First-principles data

optB88-vdW predicts that monoclinic Ga3AlO6 in Cm, monoclinic ((001) biaxial strain, ε = +1.6%) has a theoretical smallest valence-to-conduction band gap at the same k-point of 2.594 eV. As measured, Al0.5Ga1.5O3 (alloy, monoclinic beta, C2/m) has a band gap of 5.15 eV (film, XPS energy loss onset).

SevenNet-0 (machine-learned potential) predicts that monoclinic Sc5AlIn2N8 in P2, monoclinic ((001) biaxial strain, ε = -0.75%) has a ΔE vs. the undeformed cell of 1.628 meV/atom and an average in-plane stress (tensile positive) of -3.061 GPa.

PBE+U gives tetragonal Ag6MnO4 in P4_2/nmc, tetragonal a ΔE_f of -0.6 eV atom⁻¹.

r2SCAN+D3(BJ)-ATM predicts that Sc3InN4 in R-3m (remark: doubtful: it includes the strain energy of another functional's geometry) has a ΔE_f of -1.7 eV atom⁻¹.

MACE-MPA-0 (machine-learned potential) gives monoclinic TiTa2NbC4 in P2/m, monoclinic (uniaxial strain ∥ [010]: +1.6%) a ΔE vs. the undeformed cell of 4.200 meV/atom and a longitudinal stress in uniaxial tension (+) or compression (−) of 7.605 GPa.

r2SCAN+D3(BJ) gives trigonal Al3B5P8 in P3m1, trigonal a volume of 15 A^3/atom.

MACE-MPA-0 (machine-learned potential) predicts that monoclinic HfGe2Si3N8 in C2, monoclinic has a volume of 11 A^3/atom.

PET-OMat-S+D3(BJ) (machine-learned potential) predicts that monoclinic Al2TeSe in Cm, monoclinic has a lowest q = 0 optical phonon frequency ν_opt (minus sign if imaginary) of 40.63 cm^-1.

r²SCAN predicts that tetragonal Cu2MnSnTe4 in I-42m, tetragonal has a magnetic moment of 0.6 μ_B/atom.

PBEsol gives InAlPSb in P3m1 a lowest q = 0 optical phonon frequency ν_opt (minus sign if imaginary) of 46.60 cm^-1.

SevenNet-0 (machine-learned potential) gives Mg6S5Se in P3m1 a volume of 24 A^3/atom.

PBE gives monoclinic HfPtTe4 in P2/m, monoclinic a theoretical band-gap energy of 0.0 eV.

PET-OMat-S (machine-learned potential) gives hexagonal VNbN2 in P-6m2, hexagonal ((11-20) biaxial strain, ε = +1%) a ΔE vs. the undeformed cell of 3.511 meV/atom and an average in-plane stress (tensile positive) of 5.719 GPa.

PBEsol predicts that monoclinic HfGe2SiO8 in Pm, monoclinic ((001) biaxial strain, ε = +0.8%) has a unit-cell parameter a of 4.501 angstrom, a b of 2.942 angstrom, a lattice constant c of 8.919 angstrom, a volumetric mass density of 6.747 g/cm^3, a mean NN distance of 1.875 angstrom and a min. Hf–1NN distance of 2.014 angstrom.

PBEsol gives monoclinic MnWO4 in P2/c, monoclinic ((100) plane strained biaxially by +4.5%, remaining dimensions unchanged) an electron effective mass m* of 1.90 m_0.

LDA gives trigonal Si4C3Ge in P3m1, trigonal (P = 1.5 GPa) a near-Fermi-level density of states (DOS, window half-width ≈ 0.2 eV) of 0.222 states/eV per atom.

MACE-MPA-0 (machine-learned potential) gives Mg7Zr in Fm-3m a volume of 23 A^3/atom.

PBE predicts that a two-dimensional (2D) nanosheet of CdTeMoO6 (under an in-plane biaxial strain of +1%) has an ionisation energy of 7.7 eV.

SCAN predicts that TaNb5N6 in Cm (remark: doubtful: it includes the strain energy of another functional's geometry) has a ΔE_f of -1.3 eV atom⁻¹.

LDA predicts that half-Heusler ScNiBi in F-43m has a G_VRH of 65.09 GPa, an E_VRH of 165.1 GPa, an elastic stiffness c11 of 211.9 GPa, an elastic stiffness c12 of 72.38 GPa and an elastic stiffness c44 of 62.15 GPa.

GFN1-xTB (tight binding) predicts that orthorhombic ZrTi3V2N6 in Pmm2, orthorhombic has a G_VRH of 115.8 GPa, an E_VRH of 298.1 GPa, a Poisson's ratio from the Hill-averaged bulk and shear moduli of 0.288, a polycrystalline P-wave velocity of 7.607 km/s, an aggregate shear-wave velocity V_S of 4.154 km/s and a Debye temperature from elastic constants of 671.1 K.

PET-OMat-S+D3(BJ) (machine-learned potential) predicts that CdHgCl4 in P-4m2 has an elastic stiffness c11 of 49.07 GPa, an elastic stiffness c12 of 32.55 GPa, an elastic stiffness c13 of 20.17 GPa, an elastic stiffness c33 of 19.50 GPa and an elastic stiffness c44 of -0.67 GPa.

GW (G₀W₀@PBE) gives tetragonal KLiTe in P4/nmm, tetragonal ((001) biaxial strain, ε = +3%) a theoretical band-gap energy of 3.9 eV.

PBE predicts that stannite-type Cu2HgSnSe4 has a volume of 26 A^3/atom. As measured, it has a volume of 24.25 Å³/atom (diffraction).